DFT results

At the DFT (PBE) level, fcc cobalt shows a Debye temperature derived from elastic moduli of 496.6 K. In experiments on it, the Debye temperature is 410 K (cubic).
At the DFT (PBE) level, YTaO4 (P21) shows a cell volume per atom of 12.0 Å^3/atom. Experimentally, YTaO4 (P2/c) has a volume of 12.22 Å³/atom (diffraction).
At the r2SCAN meta-GGA level, Mn2Au3Ni3 (P-4m2, no. 115) (remark: doubtful) shows a density of states N(E) averaged over approximately E_F ± 0.2 eV of 0.508 states/eV per atom and a spin polarization near the Fermi level of -40.89 %.
According to PET-MAD-S 1.6 (machine-learned potential), TiSeTe (Pm, no. 6) (remark: doubtful: it includes the strain energy of another functional's geometry) has a formation enthalpy of -1.05 eV atom⁻¹.